DFT results

Compound  Space group  System  Functional  Remark  Result  expt.
tetragonal YTiGe (yttrium titanium germanide)  P4/nmm  -  PET-OMAD-S (machine-learned potential)  -  formation energy from the elements -0.8 eV per atom  -
monoclinic Sn2Nb2O7 (tin niobium oxide)  C2/m  -  DFT-PBEsol  -  formation energy from the elements -2.2 eV per atom  -
tetragonal La-Ni-Au compound La3Ni2Au  P4/mmm  fixed Y3Ni2Au cell  DFT (r2SCAN)  -  calculated energy band gap 0.0 eV  -
orthorhombic Nb3VCN2  Immm  -  r²SCAN+rVV10  -  formation energy from the elements -1.0 eV per atom  -
trigonal Cu-Au-Sn compound Cu2AuSn2  P3m1  -  WC  doubtful: it includes the strain energy of another functional's geometry  formation energy from the elements 0.0 eV per atom  -
cubic ErPtSb (erbium platinum antimonide)  F-43m  -  PET-OMat-S (machine-learned potential)  -  formation energy from the elements -1.2 eV per atom  -
monoclinic Cs3KAu2AsP  Pm  ε_biax = -1% in the (001) plane  DFT (r2SCAN)  without LO-TO splitting  maximum zone-center phonon frequency (no LO-TO splitting) 291 cm-1  -
triclinic Sn3Pb5O12 (tin lead oxide)  P1  ε_biax = +1% in the (001) plane  DFT (r2SCAN)  -  maximum distance from O to its first-shell neighbors 2.360 Å; strain perpendicular to the (001) plane -0.772 %  -
tetragonal thorium nitride bromide (ThNBr)  P4/nmm  ε_biax = -0.5% in the (001) plane  hybrid DFT (HSE06)  doubtful: it relaxed to a cell whose proportions differ from the given one's by over 8%; without LO-TO splitting  maximum zone-center phonon frequency (no LO-TO splitting) 617 cm-1  -
orthorhombic In3GaP2As2  Amm2  -  r²SCAN-L  -  V/N 26 A^3/atom  -
monoclinic CaPbTeBr2  P2/m  -  LDA (VWN)  -  average electron effective mass 0.32 m_e  -
cubic W-Rh-Ni compound WRhNi4  F-43m  -  mBEEF  -  DOS within ~0.2 eV of E_F 0.967 states/eV per atom  -
hexagonal YZn3N3 (yttrium zinc nitride)  P6_3/mmc  -  DFT-PBEsol  -  C13 76.52 GPa; C33 286.4 GPa; C44 73.37 GPa; polycrystalline Poisson's ratio ν (Hill average) 0.264; longitudinal sound speed in the polycrystalline material 6.534 km s⁻¹; transverse sound velocity v_t of the polycrystalline aggregate 3.698 km s⁻¹  -
tetragonal HgAg2SiS4  I-42m  -  vdW-DF-C09  -  V/N 22 A^3/atom  -
rhombohedral SnZnSe2 (tin zinc selenide)  R3m  -  r²SCAN+rVV10  -  hole conductivity effective mass (directional harmonic mean) 0.335 m_e  -
cubic Zr-Cu compound ZrCu5  F-43m  -  EAM (force field)  -  V/N 13 A^3/atom  -
triclinic NaSeO4  P-1  -  HISS  -  calculated minimum direct band gap 6.979 eV; G_VRH 15.69 GPa; Hill Young's modulus E_H 40.06 GPa; polycrystalline Poisson's ratio ν (Hill average) 0.276; longitudinal sound speed in the polycrystalline material 3.976 km s⁻¹; transverse sound velocity v_t of the polycrystalline aggregate 2.210 km s⁻¹  -
rhombohedral BaSrS2O8  R-3  -  MACE-MPA-0+D3(BJ) (machine-learned potential)  -  C44 35.55 GPa; polycrystalline Poisson's ratio ν (Hill average) 0.282; longitudinal sound speed in the polycrystalline material 4.319 km s⁻¹; transverse sound velocity v_t of the polycrystalline aggregate 2.378 km s⁻¹; Debye temperature (elastic) 321.7 K  -
ScLaInSn  F-43m  -  hybrid DFT (HSE06)  -  DOS within ~0.2 eV of E_F 0.702 states/eV per atom; average band velocity magnitude at E_F 4.579 10⁵ m/s  -
Cu2ZnSnS4  I-4  -1.5% uniaxial strain along [001]  DFT (r2SCAN)  -  average Poisson strain 0.583 %  -
tetragonal Ba2TaO4 (barium tantalum oxide)  I4/mmm  -  DFT (r2SCAN)  -  V/N 16 A^3/atom  -
trigonal TiCo2P2 (titanium cobalt phosphide)  P-3m1  -  hybrid DFT (HSE06)  -  lowest Γ-point phonon frequency excluding acoustic modes (imaginary reported as negative) 197.3 cm-1  -
trigonal Pt-Pd compound Pt3Pd2  P-3m1  -  DFT (r2SCAN)  -  lowest Γ-point phonon frequency excluding acoustic modes (imaginary reported as negative) 24.19 cm-1  -
cubic BaSrMnWO6  F-43m  -  mBJ  -  largest on-site spin moment 4.484 Bohr magnetons  -
cubic boron monophosphide  -  ε_biax = -2% in the (110) plane  GFN1-xTB (tight binding)  -  calculated energy band gap 1.8 eV  unstrained BP (F-43m): band gap = 2.0 eV (300 K)
orthorhombic Ba2WO5 (barium tungsten oxide)  Pnma  uniaxial strain ε = +1.2% along [100]  DFT (r2SCAN)  -  calculated energy band gap 3.3 eV  unstrained Ba2WO5 (Pnma): band gap = 3.9 eV (powder, UV-vis diffuse reflectance)
trigonal MgPbZnSe3 (magnesium lead zinc selenide)  P3m1  -  BLYP  -  lowest Γ-point phonon frequency excluding acoustic modes (imaginary reported as negative) 26.26 cm-1  -
trigonal CsYBiH (cesium yttrium bismuth hydride)  P3m1  -  r²SCAN+D3(BJ)-ATM  doubtful  average electron effective mass 2.75 m_e  -
trigonal Mn2AlSi2 (manganese aluminum silicide)  P-3m1  -  hybrid DFT (HSE06)  not the ground state  calculated energy band gap 0.0 eV  -
monoclinic K3Bi3Te2SSe3  Cm  -  hybrid DFT (HSE06)  -  calculated minimum direct band gap 1.777 eV  -
SrCa3SiGeO8  C2  -  r²SCAN+D3(BJ)  -  average electron effective mass 0.45 m_e  -
InAl4P5  Cm  -  DFT-PBEsol  -  hole conductivity effective mass (directional harmonic mean) 0.361 m_e; G_VRH 42.59 GPa; Hill Young's modulus E_H 109.0 GPa; highest Γ-point phonon frequency of the simulation cell 438.6 cm-1; polycrystalline Poisson's ratio ν (Hill average) 0.280; empirically estimated Vickers hardness 6.431 GPa  -